| Crystal | Space group | System | Method | Remark | Result | expt. |
|---|---|---|---|---|---|---|
| ordered scheelite-type bismuth iron molybdate | - | - | DFT (PBEsol) | - | volume 13.6 Å³ per atom | - |
| tellurobismuthite (dibismuth tritelluride) | - | - | PET-OMAD, harmonic, on a structure that the potential relaxed and DFT didn't | without LO-TO splitting | highest zone-center phonon frequency 131 cm⁻¹ | highest zone-centre phonon 134 cm⁻¹ (single crystal, 298 K, A1g Raman mode, bulk, Raman spectroscopy) |
| RbCu2VS4 | Ama2 | - | DFT (PBE) | - | volume 23.9 Å³ per atom | volume 22.71 Å³/atom (293 K, diffraction) |
| hexavanadium tridecaoxide | No. 12 | - | AM05 | in its own antiferromagnetic order | net magnetic moment 0.00 μB per atom | - |
| rock salt strontium monosulfide | No. 225 | - | r²SCAN0 | - | TO phonon at Γ 188 cm⁻¹ | zone-centre TO phonon 185 cm⁻¹ |
| cadmium silicon diphosphide chalcopyrite | - | - | DFT-LDA | the highest of several in any direction | LO phonon at Γ 503 cm⁻¹ | - |
| sodium lutetium sulfide | No. 166 | - | vdW-DF2 | - | formation energy -2.01 eV per atom | - |
| mohite (dicopper tin trisulfide) | - | on the r2SCAN structure | HISS | - | theoretical least direct gap 1.02 eV | - |